[PET-OMat-S (machine-learned potential)] NiCuAl2 (P-6m2): wavenumber of the lowest-lying optical phonon at the Brillouin zone centre (negative if imaginary) = 121.4 cm⁻¹
[PBEsol] ordered Li4Si0.5Ge0.5O4 (Amm2), -0.8% axial strain in the [010] direction: longest Si bond length in the first coordination shell = 1.665 Å, strain averaged over the two transverse directions = 0.195 %
[HSE06] MnO2 (P42nm), at 12 GPa: calculated energy band gap = 2.47 eV; vs experimental value: MnO2 (β) at ambient pressure: band gap 0.26 eV (thermal gap from intrinsic conduction, intrinsic conductivity vs temperature)
[PBE] ordered Cd0.5Zn0.5Te (P3m1), at 6 GPa: wavenumber of the lowest-lying optical phonon at the Brillouin zone centre (negative if imaginary) = 20.11 cm⁻¹
[LAK] SnPbSe2, ultrathin sheet (remark: doubtful: it relaxed to a cell whose proportions differ from the given one's by over 8%): ΔHf = -0.47 eV atom⁻¹
[vdW-DF-C09] Fe5ZnO8 (F-43m) (remark: doubtful: it includes the strain energy of another functional's geometry): ΔHf = -1.54 eV atom⁻¹
[PBEsol] cubic perovskite SrTiO3, biaxial ε∥ = -1.2%, (110) plane: ε∞ (isotropic average) = 6.365; vs experimental value: unstrained SrTiO3 (cubic perovskite, Pm-3m): electronic permittivity 5.1 (single crystal, ellipsometry)
[rev-vdW-DF2] HgCl (I4/mmm), (100) in-plane biaxial strain of +2%, no out-of-plane cell relaxation: strain energy = 3.595 meV per atom, ⟨σ∥⟩ (tension positive) = 1.171 GPa
[PBEsol] FeNi3B4 (Cm): net magnetic moment μ = 0.05 μB per atom
[PET-OMAD-S (machine-learned potential)] WMo3 (Cmmm), -4.5% uniaxial strain along [010], other dimensions held: wavenumber of the lowest-lying optical phonon at the Brillouin zone centre (negative if imaginary) = 101.1 cm⁻¹
[PBE+D3(BJ)] ordered In0.5AlGa0.5Se3, ultrathin sheet: CBM effective mass = 0.39 m_e
[MACE-MPA-0+D3(BJ) (machine-learned potential)] ordered Ba0.5Ca0.5Cu2O2 (I-4m2): wavenumber of the lowest-lying optical phonon at the Brillouin zone centre (negative if imaginary) = -135.5 cm⁻¹
[PBE] CoPd (Fd-3m): D_calc = 10.28 g cm⁻³, average nearest-neighbor distance = 2.663 Å, a-axis length = 7.533 Å
[r²SCAN+rVV10] ordered CdSe0.5Te0.5 (R3m) (remark: doubtful: it includes the strain energy of another functional's geometry): ΔHf = -0.59 eV atom⁻¹
[WC] rock-salt BaS (Fm-3m), biaxial ε∥ = +1.5%, (001) plane: mean atomic volume = 32.8 A^3/atom; vs experimental value: unstrained BaS (Fm-3m): volume 32.58 Å³/atom (diffraction)
[LDA] Mg2ZnO3 (I4/mmm), (001) in-plane biaxial strain of +1.5%, no out-of-plane cell relaxation: calculated direct band gap = 3.194 eV
[rev-vdW-DF2] Ge2SeTe (Cm): calculated energy band gap = 0.32 eV
[PBEsol] Ba2TiReO6 (Fm-3m): ΔHf = -2.69 eV atom⁻¹
[revTPSS] Cd3BiPAs2 (P-6m2): DOS within ~0.2 eV of EF = 0.176 states/eV per atom
[PET-OMAD-S+D3(BJ) (machine-learned potential)] InGa2As3 (P3m1): mean atomic volume = 23.8 A^3/atom
[r²SCAN] B3Al2Sb5 (Imm2): ΔHf = 0.22 eV atom⁻¹
[rSCAN] TiNbAlC (P-6m2), (0001) in-plane biaxial strain of +1.6%, no out-of-plane cell relaxation: DOS within ~0.2 eV of EF = 0.346 states/eV per atom
[PBE+D3(BJ)] rutile MgF2 (remark: doubtful): average nearest-neighbor distance = 1.997 Å, average distance from the Mg site to its 2 nearest neighbors = 1.997 Å
[PBEsol] PtS2, sheet: E_vac − E_CBM = 4.59 eV
[MACE-MPA-0 (machine-learned potential)] ordered Ge0.5Si2Sn0.5C2 (Imm2): bulk modulus K = 149 GPa
[PBE+U] Be3CaO4 (Amm2): CBM effective mass = 0.51 m_e
[PET-OMat-S (machine-learned potential)] Ta2O5 (Cmmm), -1.5% uniaxial strain along [100]: mean atomic volume = 14.1 A^3/atom; vs experimental value: unstrained Ta2O5 (Pmmm): volume 12.73 Å³/atom (diffraction)
[MACE-MPA-0 (machine-learned potential)] NaBr (Fm-3m), at the lattice parameters of AgBr: bulk modulus K = 30 GPa; vs experimental value: unstrained NaBr (NaCl structure, Fm-3m): bulk modulus 19.9 GPa (298 K, adiabatic)
[PBE+U] Li4Cr3NiO8 (C2/m): maximum spin magnetic moment on a single atom = 2.930 Bohr magnetons
[PBEsol] ordered Hf0.25Zr0.5Ti0.25Se2 (Pmm2): D_calc = 6.569 g cm⁻³, average nearest-neighbor distance = 2.699 Å, a-axis length = 4.876 Å, unit-cell parameter b = 6.568 Å, c = 8.214 Å, average distance from the Se site to its 10 nearest neighbors = 3.054 Å
[PBE0] matlockite PbFCl, at 4 GPa: calculated direct band gap = 5.389 eV; vs experimental value: PbFCl (P4/nmm) at ambient pressure: band gap 5.2 eV (single crystal, reflection spectroscopy)
[LDA] GaAlP2 (P-4m2), +0.75% uniaxial strain along [100]: mean atomic volume = 20.2 A^3/atom